Simulation summary

## trigonal In₃PAs₂ (P3m1, No. 156), point defect V_In⁰ (next to 3 As and 1 P), 24-atom cell, from the pure elements
DFT-PBE results
remark: doubtful
E_f: 3.25 eV

## LaTaO4 (P2/c)
PBE0@PBE results
calculated bandgap energy: 6.61 eV

## zinc-blende gallium phosphide
DFT-PBEsol results
atomic volume: 20.6 Å³ per atom
measured: volume 20.24 Å³/atom (diffraction)

## zinc-blende Si₀.₅Ge₀.₅(110), 7.8 Å film, hydrogen-capped
PBE0@PBE results
calculated min. direct gap: 2.485 eV

## trigonal SnGeSi(112̄0) (P3m1, No. 156), 4.2 Å film, hydrogen-capped
DFT-PBEsol results
calculated min. direct gap: 1.930 eV

## orthorhombic ordered Ga₀.₅Al₀.₅N (Pmn2₁, No. 31)
HSE06@PBE results
calculated min. direct gap: 4.282 eV

## orthorhombic HfTiNi₂Sn₂ (Pmn2₁, No. 31)
WC results
directional harmonic mean hole mass ⟨1/mh*⟩⁻¹: 0.763 mₑ

## orthorhombic AlGa₃As₃Sb (Pmm2, No. 25)
DFT-r2SCAN results
ρ_calc: 4.995 g/cm3
nearest-neighbor distance averaged over all atoms: 2.480 angstrom
unit-cell edge length a: 4.096 angstrom
b: 8.196 angstrom
unit-cell parameter c: 5.771 angstrom
mean bond length at the Al site for 4-fold coordination: 2.478 angstrom

## orthorhombic Cs₂PbCdBr₅Cl (Pmmm, No. 47)
DFT-r2SCAN results
mean bond length at the Cl site for 2-fold coordination: 2.858 angstrom

## beta-Si3N4 (P63/m), S substituting for N (site 2 of 2), 1 in 16
DFT (LDA) results
total magnetization of the cell: 1 μ_B
largest atomic spin magnetic moment: 0.360 μ_B

## monoclinic Nb₂W₃Mo₂(001) (C2/m, No. 12), 14.0 Å film
MACE-MPA-0 (machine-learned potential) results
γ_surf: 3.64 J m-2

## TaNb2CN2 (Immm)
vdW-DF-cx results
remark: doubtful: it includes the strain energy of another functional's geometry
formation energy per atom: -1.03 eV per atom

## sodium chloride, slab cut parallel to the (001) plane, about 14 Å thick, with K for the outermost Na
DFT (LDA) results
IP: 5.42 eV

## Ga3P2N (Cc)
LAK results
remark: doubtful: it includes the strain energy of another functional's geometry
formation energy per atom: -0.48 eV per atom

## trigonal Pb₃SeTe₂ (P3̄m1, No. 164)
PET-OMat-S (machine-learned potential) results
atomic volume: 33.5 Å³ per atom

## tetragonal hafnia(100) (P4₂/nmc, No. 137), 3.6 Å film
rVV10 results
calculated min. direct gap: 3.824 eV
measured: bulk HfO2 (phase not stated): smallest direct gap 5.9 eV